LDA (VWN) predicts that 1T-PtSe2 (P-3m1) has a density of states N(E) averaged over approximately EF ± 0.2 eV of 0.255 states/eV per atom and an average electron speed at the Fermi level of 4.804 10⁵ m/s.
LDA predicts that Co3 Fe1 (Cmmm) (+1.2% equibiaxial strain in (001)) has a density of states N(E) averaged over approximately EF ± 0.2 eV of 1.784 states/eV per atom, an average electron speed at the Fermi level of 2.111 10⁵ m/s, a spin polarisation in the vicinity of the Fermi level of 10.57 %, a highest spin magnetic moment among all atomic sites of 1.784 μ_B, a strain energy per atom of 3.230 meV per atom and a mean in-plane stress (negative in compression) of 4.464 GPa.
r2SCAN predicts that Ag1 Cu2 Sn1 (Fm-3m) (under +1.5% shear between [110] and [001]) has a density of states N(E) averaged over approximately EF ± 0.2 eV of 0.207 states/eV per atom, an average electron speed at the Fermi level of 13.02 10⁵ m/s, a strain energy per atom of 0.615 meV per atom and a shear stress of 0.874 GPa.
LDA gives P2 Ti1 V1 (Imm2) (+2.4% equibiaxial strain in (010), other strain components zero) (remark: doubtful: the smearing may have much effect on the result) a density of states N(E) averaged over approximately EF ± 0.2 eV of 0.959 states/eV per atom, an average electron speed at the Fermi level of 1.787 10⁵ m/s and a highest spin magnetic moment among all atomic sites of 0.000 μ_B.
PBE gives Ge2 O6 Ti1 (I4/mmm) (remark: doubtful) a density of states N(E) averaged over approximately EF ± 0.2 eV of 0.057 states/eV per atom.
RPBE gives Hf2 Si4 Ti1 V1 (Pmmm) a density of states N(E) averaged over approximately EF ± 0.2 eV of 0.557 states/eV per atom.
WC predicts that rock-salt ScN (Fm-3m) (+2.4% uniaxial strain along [110], other dimensions held) has a density of states N(E) averaged over approximately EF ± 0.2 eV of 0.027 states/eV per atom.
r2SCAN gives fluorite-type CoSi2 (Fm-3m) a density of states N(E) averaged over approximately EF ± 0.2 eV of 0.321 states/eV per atom, an average electron speed at the Fermi level of 7.872 10⁵ m/s and a melting point of 1910 K. As measured, it has a melting point of 1599 K.
PBE predicts that Cu1 In4 (Ccce) has a density of states N(E) averaged over approximately EF ± 0.2 eV of 0.387 states/eV per atom.
PBE gives CoAgZn2 (P4/mmm) (remark: doubtful) a density of states N(E) averaged over approximately EF ± 0.2 eV of 0.522 states/eV per atom.
PBEsol gives Bi1 Fe2 O6 Ru1 (R3) (3 GPa) a density of states N(E) averaged over approximately EF ± 0.2 eV of 0.549 states/eV per atom, a spin polarisation in the vicinity of the Fermi level of -83.96 % and a highest spin magnetic moment among all atomic sites of 3.591 μ_B.
rev-vdW-DF2 gives Nb1 S3 Se1 W1 (P3m1) (+3% equibiaxial strain in (0001), other strain components zero) a density of states N(E) averaged over approximately EF ± 0.2 eV of 0.494 states/eV per atom, a strain energy per atom of 24.84 meV per atom and a mean in-plane stress (negative in compression) of 6.691 GPa.
r2SCAN predicts that Ga2 N1 P1 (P-3m1) has a density of states N(E) averaged over approximately EF ± 0.2 eV of 0.316 states/eV per atom and an average electron speed at the Fermi level of 9.322 10⁵ m/s.
LDA predicts that BaCaPb2O6 (P4/mmm) (on the lattice of BaCaSn2O6) has a density of states N(E) averaged over approximately EF ± 0.2 eV of 0.027 states/eV per atom.
PW91 predicts that Pb2SbCl (P4/mmm) has a density of states N(E) averaged over approximately EF ± 0.2 eV of 0.270 states/eV per atom.
PBE predicts that NbCr2ZrP4 (Pm) (at 6 GPa) has a density of states N(E) averaged over approximately EF ± 0.2 eV of 0.488 states/eV per atom, a spin polarisation in the vicinity of the Fermi level of 14.56 % and a highest spin magnetic moment among all atomic sites of 2.695 μ_B.
PBE predicts that Na1 S1 (P63/mmc) has a density of states N(E) averaged over approximately EF ± 0.2 eV of 2.031 states/eV per atom, an average electron speed at the Fermi level of 1.236 10⁵ m/s and a total energy with respect to the P-62m structure of 590.7 meV per atom.
r2SCAN predicts that Al1 W6 (Fmmm) has a density of states N(E) averaged over approximately EF ± 0.2 eV of 0.438 states/eV per atom.
LDA gives F1 Mo1 P1 (P-6m2) a density of states N(E) averaged over approximately EF ± 0.2 eV of 0.996 states/eV per atom and a spin polarisation in the vicinity of the Fermi level of 13.34 %.
LDA gives C1 Hf2 N2 Ti1 (Imm2) (using the Hf2ZrCN2 cell parameters) a density of states N(E) averaged over approximately EF ± 0.2 eV of 0.348 states/eV per atom.
PBE gives Au1 Mg1 Sn1 (F-43m) (using the MgCuSn cell parameters) a density of states N(E) averaged over approximately EF ± 0.2 eV of 0.319 states/eV per atom and an average electron speed at the Fermi level of 10.64 10⁵ m/s.
PBE predicts that Mo2 Nb1 W1 (P2/m) (+2% equibiaxial strain in (001)) has a density of states N(E) averaged over approximately EF ± 0.2 eV of 0.480 states/eV per atom, an average electron speed at the Fermi level of 6.949 10⁵ m/s, a strain energy per atom of 15.06 meV per atom and a mean in-plane stress (negative in compression) of 7.206 GPa.
RPBE+D3 gives Be2 Bi1 Br1 (P3m1) a density of states N(E) averaged over approximately EF ± 0.2 eV of 0.125 states/eV per atom.
PBE gives rutile NbO2 (P42/mnm) (on the lattice of HfO2) a density of states N(E) averaged over approximately EF ± 0.2 eV of 0.850 states/eV per atom.